When Cd5Se3Te2 (space group R3m) is calculated with HSEsol+SOC, the calculated band gap is 0.6 eV. Experimentally, CdSe0.6Te0.4 (hexagonal, P63mc) has a band gap of 1.55 eV (film, optical absorption).

When GaAl5 (space group P-6m2) is calculated with HSE12s, the calculated band gap is 0.0 eV.

When Hf₂WSb (space group P4/mmm, no. 123) is calculated with TPSS, the calculated band gap is 0.0 eV.

When φ-AgIn₂ is calculated with LDA, the near-Fermi-level density of states (DOS, window half-width ≈ 0.2 eV) is 0.405 states/eV per atom.

When ScRhNi₂ (space group P4/mmm, no. 123) is calculated with HSE06 (remark: doubtful: it relaxed to a cell whose proportions differ from the given one's by over 8%), the near-Fermi-level density of states (DOS, window half-width ≈ 0.2 eV) is 0.224 states/eV per atom, the spin polarisation of the electronic states near the Fermi level is -10.29 % and the maximum atom-resolved spin moment is 0.793 μ_B.

We ran PET-OMat-S+D3(BJ) (machine-learned potential) on 3R-MoSSe (space group R3m, no. 160) (+1.5% (0001) biaxial strain) and found that its E_strained − E_unstrained is 5.700 meV per atom and its mean in-plane stress σ_∥ (positive = tensile) is 3.328 GPa.

When NaRhGa (space group P4/nmm, no. 129) is calculated with MACE-MPA-0 (machine-learned potential), the elastic stiffness c44 is 8.04 GPa and the Poisson's ratio ν_H in the Hill approximation is 0.310.

When Ti3Sn (space group Cmcm) is calculated with PBEsol, the near-Fermi-level density of states (DOS, window half-width ≈ 0.2 eV) is 0.952 states/eV per atom.

We ran DD-RSH-CAM on chalcopyrite silver aluminum selenide (space group I4̄2d, no. 122) (under uniaxial strain of +1% in the [100] direction) and found that its calculated band gap is 2.8 eV. Experimentally, unstrained AgAlSe2 (chalcopyrite, I-42d) has a band gap of 2.55 eV.

We ran r2SCAN on Ga₃B₂As₄Sb (space group Imm2, no. 44) and found that its softest optical mode frequency at q = 0 (negative if unstable) is 50.36 1/cm.

We ran r²SCAN+rVV10 on Hg₄SiGe₃Te₄ (space group P3m1, no. 156) and found that its volume is 27 Å³ per atom.

We ran LDA on In₃AlS₆ (space group Cm, no. 8) and found that its calculated direct band gap is 1.032 eV.

We ran SOGGA on Ruddlesden-Popper Ba₂ZrO₄ (space group I4/mmm, no. 139) (under 3 GPa) and found that its volume is 16 Å³ per atom. Experimentally, Ba2ZrO4 (I4/mmm) at ambient pressure has a volume of 17.16 Å³/atom (diffraction).

We ran PBEsol on Rb₃InH₆ (space group Fm3̄m, no. 225) and found that its softest optical mode frequency at q = 0 (negative if unstable) is -281.7 1/cm, its average electronic part of the relative permittivity is 3.535, its direction-averaged n(0) is 1.880 and its linear birefringence (e-ray index minus o-ray index) is 0.000.

When Al₃As₂Sb (space group P3m1, no. 156) is calculated with PBEsol+D3, the reciprocal of the direction-averaged inverse hole effective mass is 0.227 mₑ, the G_Hill is 35.22 GPa, the Young's modulus (Voigt–Reuss–Hill average) is 89.76 GPa, the elastic stiffness c11 is 119.0 GPa and the elastic stiffness c12 is 41.73 GPa.

When TaNb₂Pt₃Al₆ (space group Cmmm, no. 65) is calculated with r2SCAN, the ΔE_f is -0.7 eV/atom.

We ran RS-DDH+SOC on Na₂Li₂TiO₄ (space group C2/m, no. 12) (constrained to the Na₂Li₂HfO₄ lattice) and found that its calculated band gap is 5.4 eV.

When LiCuSc2Te4 (space group I-42m) is calculated with PBEsol, the Θ_D (elastic) is 124.4 K.

When GaAlTe₂Se (space group Cc, no. 9) is calculated with PET-MAD-S 1.6+D3(BJ) (machine-learned potential), the ΔE_f is -0.6 eV/atom.

When Ta₂Fe₂Ir₃Rh (space group Fmmm, no. 69) is calculated with PBEsol, the near-Fermi-level density of states (DOS, window half-width ≈ 0.2 eV) is 0.750 states/eV per atom, the spin polarisation of the electronic states near the Fermi level is -30.59 %, the G_Hill is 169.5 GPa, the Young's modulus (Voigt–Reuss–Hill average) is 424.6 GPa, the maximum atom-resolved spin moment is 1.354 μ_B and the Poisson's ratio ν_H in the Hill approximation is 0.253.

When Ti₂GaB₆ (space group R3̄m, no. 166) is calculated with PBEsol+DMFT, the largest screened d-shell local moment in the paramagnetic phase is 0.073 μ_B, the max. instantaneous d moment is 1.565 μ_B and the effective mass enhancement is 1.093.

When CH₃Cl (space group Cmc2₁, no. 36) (under 6 GPa) is calculated with rVV10, the softest optical mode frequency at q = 0 (negative if unstable) is 127.5 1/cm.

We ran HISS on Fe₂Pd₂Al (space group R3̄m, no. 166) and found that its volume is 14 Å³ per atom.

We ran HSE06 on Ti₆Ga₂C (space group Fm3̄m, no. 225) and found that its calculated band gap is 0.0 eV.